DFT results

With PBEsol, we obtain for CdZnGeO4 (Pmma, no. 51) a volume of 12 Å³/atom.

With HSE06, we obtain for the point defect Cs(K) in K2NaCl3 (P-3m1, no. 164) (1 of 8 replaced) a theoretical widest gap near the Fermi level of 6.428 eV and a theoretical gap between filled and empty levels of 6.428 eV.

With AM05, we obtain for AlBP2 (R3m) (remark: doubtful) a theoretical widest gap near the Fermi level of 0.497 eV and a theoretical gap between filled and empty levels of 0.497 eV.

With LDA, we obtain for the (11-20) surface of TiMo3C2N2 (P-3m1) (5.7 Å film) a density of states within about 0.2 eV of the Fermi level of 0.562 states/eV per atom.

Calculations on a neutral Zn interstitial in hcp Zn (P63/mmc) (36-atom cell, from the pure elements) with PBE (remark: doubtful: the k-mesh, or the interpolation on it, may be too coarse) yield a formation energy of 1.6 eV.

With r2SCAN, we obtain for the (001) PdSi surface (P213, no. 198) (7.2 Å thick film) (remark: doubtful: it includes the strain energy of another functional's geometry) a surface energy of 0.5 J/m2.

With GFN1-xTB (tight binding), we obtain for ordered Si0.25Ge0.75 (Cc, no. 9) a volume of 22 Å³/atom.

Calculations on a freestanding sheet of ordered Sb2S1.5Se0.5Te with r²SCAN+D3(BJ) (remark: doubtful) yield an ionization potential of 5.3 eV.

With PET-MAD-S 1.6 (machine-learned potential), we obtain for the (100) CuZnAl4 surface (I422, no. 97) (6.2 Å thick film) a surface energy of 1.1 J/m2.

Calculations on the point defect Ge(As) in black As (1 of 24 replaced) with PBE+D3(BJ) yield a substitution energy of 0.4 eV.

With PBE, we obtain for the point defect V(Se)⁰ (site 1 of 6) in a sheet of BiSb3Se6 (20-atom simulation cell, with respect to the elemental phases) (remark: doubtful: it includes the strain energy of another functional's geometry) a formation energy of 1.4 eV.

Calculations on the (101) Ca3Cu2O4Cl2 surface (I4/mmm, no. 139) (11.5 Å thick film) with PBE yield a surface energy of 0.7 J/m2.

Calculations on the (010) TiSi surface (Cmmm, no. 65) (12.3 Å thick film) with PBEsol yield a mean distance to the nearest neighbour of 2.622 Å, a distance between the film's outermost nuclei of 10.43 Å and a shortest distance between two atoms of 2.621 Å.

With PBE, we obtain for the point defect Ti(Zr)⁰ in ordered Zr0.5Ti0.5Si2 (F222, no. 22) (36-atom simulation cell, with respect to the elemental phases) (remark: doubtful: it includes the strain energy of another functional's geometry) a formation energy of -0.2 eV.

With PBEsol, we obtain for the (100) surface of Cd3Hg2Se5 (I-4m2) (4.3 Å film) an ionization potential of 5.5 eV.

When Sc7Cl10 (C2/m) is measured, a = 18.62, b = 3.537, c = 12.25 Å (single crystal, single-crystal X-ray diffraction, on the paper's own axes). With PBEsol, we obtain for Sc7Cl10 (C2/m, no. 12) a lattice constant a of 18.78 Å, a lattice constant b of 3.496 Å and a lattice constant c of 12.20 Å.

Calculations on the point defect V(Cs)⁰ in CsPbBr3 (I4/mcm, no. 140) (30-atom simulation cell, with respect to the elemental phases) with MACE-MPA-0 (machine-learned potential) yield a formation energy of 3.8 eV.

With PBEsol, we obtain for the (11-20) ordered In0.5Ga0.5As0.5Sb0.5 surface (P3m1, no. 156) (4.3 Å thick film) an electron affinity of 3.8 eV.

With PBEsol+U, we obtain for the point defect Fe(Si) (site 2 of 2) in ordered Hf0.5Zr0.5SiO4 (I-4m2, no. 119) (1 of 6 replaced) (remark: doubtful) a theoretical widest gap near the Fermi level of 2.036 eV.

Calculations on the (0001) 4H-Ge surface (hydrogen-terminated film, 20.0 Å thick) with PBEsol yield a work function of 4.3 eV.

Calculations on a sheet of Al2SeS (R3m) (1 layer) with PBE+D3(BJ) (remark: doubtful) yield an ionization potential of 6.0 eV.

With HSE06@PBE, we obtain for the (11-20) ordered Ga0.5Al0.5P surface (P3m1, no. 156) (5.8 Å thick film) an electron affinity of 4.3 eV.

Calculations on a freestanding sheet of ordered Cd0.5Hg0.5Br2 (C2/m, no. 12) (2L) with HSE06@PBE yield a theoretical smallest direct gap of 3.124 eV.

With HSE06@PBE, we obtain for the (010) ordered Ga0.75Al0.25As0.75Sb0.25 surface (Cm, no. 8) (10.2 Å thick film) a theoretical band gap of 1.2 eV.